1. HfZr2S3Te3 (Cm), at 6 GPa: r2SCAN+D3(BJ) atomic volume 24 Å^3/atom
2. NbMo3Se6Te2 (Cm): rev-vdW-DF2 mean density of states in a window of roughly ±0.4 eV centred on EF 0.352 states/eV per atom
3. ordered Sr0.5Ca0.5RhIn4 (Pmm2): PET-OMat-S (machine-learned potential) formation energy per atom -0.4 eV atom⁻¹
4. TaB (Fm-3m): HSE06 atomic volume 12 Å^3/atom; vs observed: TaB (Cmcm): volume 11.21 Å³/atom (diffraction)
5. Ta2GaSi (P63/mmc): SCAN mean density of states in a window of roughly ±0.2 eV centred on EF 0.534 states/eV per atom
6. ordered Si0.8Ge0.2S0.2Se1.8 (Cm): r2SCAN+D3(BJ) formation energy per atom -0.4 eV atom⁻¹
7. CsIn4I5 (R-3m): LAK me* 0.40 m0
8. VHfS2Se2 (C2/m): rev-vdW-DF2 mean density of states in a window of roughly ±0.2 eV centred on EF 0.477 states/eV per atom, spin polarisation near the Fermi level 77.26 %, largest single-site spin moment (m_max) 1.081 μ_B